Simulation summary

With DFT (LDA), we obtain for Pb₄Se₄SnTe (Cm) a theoretical band gap E_g of 0.28 eV. In the lab, Pb4Se4SnTe (alloy, Fm-3m) shows a band gap of 0.14 eV (300 K, handbook value).
Calculations on 2H-BaNiO3 (P63/mmc) with DFT-HSE06 yield a theoretical band gap E_g of 3.33 eV.
Calculations on the (001) surface of Bi5Se8 (F-43m) (17.9 Å film) with HISS yield a theoretical band gap E_g of 0.00 eV.
With WC, we obtain for ClLaO₂Pb (P2₁/m) a theoretical band gap E_g of 3.18 eV.
With HISS+SOC, we obtain for the (112̄0) surface of PdSbSr (P6̄m2) (11.3 Å thick film) a theoretical band gap E_g of 0.00 eV.
With DFT-HSE06, we obtain for AgBiSr (P4/nmm) a theoretical band gap E_g of 0.00 eV.
Calculations on the (100) surface of MgMnP (P4/nmm) (9.3 Å thick film) with DFT-r2SCAN yield a theoretical band gap E_g of 0.00 eV.
With DFT-r2SCAN, we obtain for the (100) surface of η-AuSn₄ (Ccce) (6.6 Å thick film) a theoretical band gap E_g of 0.00 eV.